Simulation summary

| crystal | symmetry | system | theory | remark | result | experiment |
|---|---|---|---|---|---|---|
| Sc₄CuTe | P2₁/m | Se_{Te}, 1 out of 4 | HSE12s | - | electronic DOS in a window of about ±0.4 eV centered on the Fermi energy 0.704 states/eV per atom | - |
| D019 Fe₃Ga | P6₃/mmc | Ag_{Ga}, 1 out of 6 | DFT-PBEsol | - | electronic DOS in a window of about ±0.4 eV centered on the Fermi energy 0.923 states/eV per atom; near-E_F spin polarization -5.40 %; total spin magnetic moment of the cell 39.09 μ_B; largest local spin magnetic moment μ_spin 2.249 μ_B | - |
| Hf₄TiC₅(100) slab | I4/m | film 3.6 angstroms in thickness | DFT-PBEsol | - | specific surface energy 2.77 J/m² | - |
| D019 MoCo₃ | - | Cd_{Mo}, 1 out of 6 | DFT (r2SCAN) | - | lattice constant a 5.075 angstrom; length of lattice vector c 4.168 angstrom; average bond length at the dopant site (12 nearest neighbors) 2.597 angstrom; volume change per atom 2.462 % | - |
| SrCaGa₂(110) slab | Amm2 | film 9.1 angstroms in thickness | hybrid DFT (HSE06) | doubtful: it includes the strain energy of another functional's geometry | specific surface energy 0.66 J/m² | - |
| YScCu2 | P4/mmm | - | r2SCAN+SOC | doubtful: it includes the strain energy of another functional's geometry | formation energy per atom -0.26 eV per atom | - |
| Sr2TlSbO6 | R-3 | Al substituting for Tl, 1 in 4 | DFT (r2SCAN) | - | computed maximum gap around the Fermi energy 1.799 eV; computed energy separation between the highest filled and lowest empty states 1.799 eV | - |
| MgLaNi2As2 | C2/m | Pb substituting for Mg, 1 in 4 | DFT (r2SCAN) | - | lattice constant a 7.047 angstrom; lattice constant b 4.066 angstrom; length of lattice vector c 7.775 angstrom; average bond length at the dopant site (12 nearest neighbors) 2.983 angstrom; volume change per atom 7.197 % | - |
| ScNi₅Al₄ | P4/mmm | - | LDA (VWN) | - | electronic DOS in a window of about ±0.2 eV centered on the Fermi energy 0.493 states/eV per atom | - |
| ScPbIO₆(11-20) slab | P312 | film 5.4 angstroms in thickness | DFT (r2SCAN) | - | specific surface energy 1.07 J/m² | - |
| ScU₃Co₆Ge₂ | P3m1 | - | WC | - | electronic DOS in a window of about ±0.4 eV centered on the Fermi energy 1.363 states/eV per atom; largest local spin magnetic moment μ_spin 0.000 μ_B | - |
| WMoSe₂Te₂ | Cm | 2D sheet, 3-layer-thick film | rVV10 | doubtful | ionization energy 4.89 eV | - |
| Zr₂PtPdGa₂(11-20) slab | P-6m2 | film 11.2 angstroms in thickness | DFT-PBEsol | - | electronic DOS in a window of about ±0.2 eV centered on the Fermi energy 0.649 states/eV per atom | - |
| CrAl₄ | - | thin film exposing the (101) face, ~12 Å thick ({215} of the parent tetragonal lattice), outermost Al replaced by In | DFT (r2SCAN) | - | magnetization M 0.61 μB/atom | - |
| As₂S₃ (arsenic(III) sulfide) | Pnma | Ge_{As} (5-fold site), 6.25% Ge doping | DFT (LDA) | doubtful: the cells may differ in a second way, such as a distortion that only some of them made, so their differences needn't come from the stated change | computed maximum gap around the Fermi energy 0.471 eV; computed energy separation between the highest filled and lowest empty states 0.000 eV | undoped As2S3 (monoclinic alpha (orpiment), P21/c): band gap = 2.7 eV (optical absorption) |
| Ga7AlTe4Se4 | P3m1 | Ge substituting for Ga (site 5 of 7), 1 in 21 | MS1 | doubtful: it includes the strain energy of another functional's geometry | substitutional energy 1.33 eV | - |
| Pd₂AgSn₄ | C2/m | - | DFT (r2SCAN) | - | computed band gap 0.00 eV | - |
| Sc2ZrNiCu2Al3 | Amm2 | - | PET-OMat-S (machine-learned potential) | - | formation energy per atom -0.52 eV per atom | - |
| In₃GaSb₄ | Cm | Sn_{Sb} (site 6 of 8), 1 out of 24 | PET-MAD-S 1.6 (machine-learned potential) | - | substitutional energy 0.82 eV | - |
| MoIr3 | P63/mmc | Mn substituting for Ir, 1 in 18 | r2SCAN+rVV10 | - | substitutional energy 0.39 eV | - |
| FePdNi3 | P-1 | (001) surface, 10.7 Å film | DFT-PBEsol | - | electronic DOS in a window of about ±0.2 eV centered on the Fermi energy 1.116 states/eV per atom; near-E_F spin polarization -67.85 %; largest local spin magnetic moment μ_spin 3.141 μ_B | - |
| Ta₂Cr₃Fe | R-3m | - | MS1 | - | electronic DOS in a window of about ±0.4 eV centered on the Fermi energy 0.891 states/eV per atom; near-E_F spin polarization 24.26 %; largest local spin magnetic moment μ_spin 2.016 μ_B | - |
| La₄Cu₄O₄SSe₃ | P4mm | V_{Cu}⁰, 32-atom supercell, elemental reference states | DFT-PBEsol | - | defect formation enthalpy ΔH_f 0.21 eV | - |
| Ta6Ru7 | R-3m | - | DFT (r2SCAN) | - | lattice constant a 5.124 angstrom; length of lattice vector c 27.04 angstrom; calculated density 14.53 g/cm^3; mean NN distance 2.644 angstrom; minimum atomic pair distance r_min 2.544 angstrom | - |
| CsRb₃Au₄O₄ | Imm2 | - | DFT-PBEsol | - | static k value 7.4 | - |
| MgC₂ (magnesium acetylide) | P4₂/mnm | (100) slab, film 15.7 angstroms in thickness | r2SCAN+rVV10 | - | computed band gap 2.21 eV | - |
| CaCu₂Zn₂ | I4/mmm | - | DFT (r2SCAN) | - | electronic DOS in a window of about ±0.2 eV centered on the Fermi energy 0.441 states/eV per atom | - |
| ScTi₄Ir₅ | P4/mmm | - | DFT (LDA) | doubtful: it includes the strain energy of another functional's geometry | formation energy per atom -0.90 eV per atom | - |
| CaPS₃ | R-3 | 2D sheet, 4-layer-thick film | HSE06+D3 | - | computed direct gap E_g,dir 3.963 eV | - |
| Cr₃Co | Cmcm | - | DFT-PBEsol | doubtful | electronic DOS in a window of about ±0.2 eV centered on the Fermi energy 0.782 states/eV per atom; near-E_F spin polarization 51.28 %; VRH shear modulus G 122.8 GPa; VRH Young's modulus 315.7 GPa; largest local spin magnetic moment μ_spin 1.172 μ_B; Voigt-Reuss-Hill Poisson ratio ν_VRH 0.285 | - |
| Cs₂K₂CdAs₂ | R-3m | - | hybrid DFT (HSE06) | - | computed band gap 1.16 eV | - |
| V₂Ru₃Zn | P4/mmm | Au_{Ru} (next to 6 Ru and 8 V), 1 out of 12 | PET-OMat-S (machine-learned potential) | - | substitutional energy 1.29 eV | - |